monoclinic AlCs23Se36Th12 (Cm, No. 8) / DFT-HSE06 / magnetic moment per atom: 0.00 Bohr magnetons per atom
(10-10)-oriented hexagonal AlBe3N3 surface (P63/mmc, No. 194) / DFT-r2SCAN / IP: 5.02 eV
orthorhombic Ge2LaTc4 (Cmmm, No. 65) / DFT-r2SCAN / bulk modulus K: 153 GPa
tetragonal BeSb2Sr4Te2 (P42/mmc, No. 131) / r2SCAN+rVV10 / cell volume per atom: 33.1 Å^3/atom
MgBe4Se2S3 (C2) / DFT-HSE06 / theoretical minimum vertical gap between the valence and conduction bands: 4.20 eV
triclinic CoLa3O12SrTi3 (P1, No. 1) / DFT-r2SCAN / maximum on-site magnetic moment: 2.46 μ_B / volume magnetization μ_0M: 0.03 T / absolute DOS spin polarization at E_F: 53 % / energy gain of the FM state over the most stable alternative spin configuration: -5 meV per magnetic atom
orthorhombic Ga2InIr2 (Pcca, No. 54) / DFT-r2SCAN / theoretical bandgap energy: 0.00 eV
KCuGe (P213), (210) surface / DFT-r2SCAN / surface energy γ: 0.50 J/m2
NaAlGeO4 (Pna21) / DFT-r2SCAN / ρ_calc: 3.21 g/cc / decomposition energy ΔE_d (compound minus competing phases): 9 meV per atom / cohesive energy: 5.27 eV/atom
tetragonal MoC (molybdenum monocarbide) (I41md, No. 109) / DFT-r2SCAN / modulus of rigidity (G): 258 GPa / E: 627 GPa
hexagonal AcCl3 (actinium trichloride) (P63/m, No. 176), (12-30) face / r2SCAN+rVV10 / surface energy γ: 0.34 J/m2
tetragonal La2O5Pd2 (P42/m, No. 84) / DFT-HSE06 / cell volume per atom: 14.0 Å^3/atom; vs expt.: volume = 14.05 Å³/atom (diffraction)